First-principles data

## wurtzite GaN, +1% [0001] uniaxial strain
GGA-PBEsol results
volume per atom: 11.4 Å3/atom
lab value: unstrained GaN (P63mc): volume 11.52 Å³/atom (diffraction)

## SnHfO4 (P4/mmm, no. 123)
LDA results
remark: doubtful
static k value: 27.7

## Ni3MnCs4F12 (R-3m, no. 166)
GGA-PBE results
net magnetization: 0.55 μB per atom

## GeSi2N4 (Pm, no. 6), (001) biaxial strain, ε = +3%
GGA-PBE results
distance from silicon to the furthest atom in its first coordination sphere: 1.813 angstrom
lattice strain perpendicular to the (001) planes: -2.142 %

## Ga3P2As (P3m1, no. 156), +0.75% [0001] uniaxial strain
LDA results
remark: without LO-TO splitting
highest optical phonon frequency at Γ: 369 cm⁻¹

## cubic antiperovskite InMn3C
PW91 results
electronic DOS in a window of about ±0.2 eV centered on the Fermi energy: 1.102 states/eV per atom
near-E_F spin polarization: -45.80 %
maximum local spin moment: 1.882 μ_B

## CoMnF4 (Cmmm, no. 65)
CHGNet 0.3.0 (machine-learned potential) results
volume per atom: 12.9 Å3/atom

## TiO2 (Pnma, no. 62), under +1.5% shear between [100] and [010]
HSE03 results
calculated direct gap E_g,dir: 4.704 eV
lab value: unstrained TiO2 (anatase, I41/amd): smallest direct gap 3.5 eV

## Al2PAs (R3m, no. 160)
PBE+D4 results
remark: without LO-TO splitting
highest optical phonon frequency at Γ: 425 cm⁻¹

## Mo5TaN6 (C2/m, no. 12), pressure: 6 GPa
GGA-PBEsol results
electronic DOS in a window of about ±0.4 eV centered on the Fermi energy: 0.424 states/eV per atom

## WSiAs (P4/nmm)
GGA-PBE results
remark: without LO-TO splitting
highest optical phonon frequency at Γ: 434 cm⁻¹

## Hf2GeSiO8 (I-4, no. 82)
GGA-PBEsol results
remark: doubtful
unit cell dimension c: 10.45 angstrom

## Ta3Nb2C5 (R3m, no. 160)
LAK results
electronic DOS in a window of about ±0.2 eV centered on the Fermi energy: 0.379 states/eV per atom

## GeSb2Te4, nanosheet
GGA-PBEsol results
mean nearest-neighbor separation: 2.951 angstrom
height difference Δz between the highest and lowest atoms: 10.94 angstrom
unit-cell parameter a: 4.193 angstrom
average distance from the Sb site to its 6 nearest neighbors: 3.060 angstrom

## SnMg4SiO8 (C2/m, no. 12)
r²SCAN results
directional harmonic mean hole mass ⟨1/m_h*⟩⁻¹: 3.595 m₀

## Pb4C3Ge (Amm2, no. 38), (010) biaxial strain, ε = -2%
PET-MAD-S 1.6 (machine-learned potential) results
strain energy per atom: 6.825 meV/atom
mean in-plane stress (negative in compression): -2.543 GPa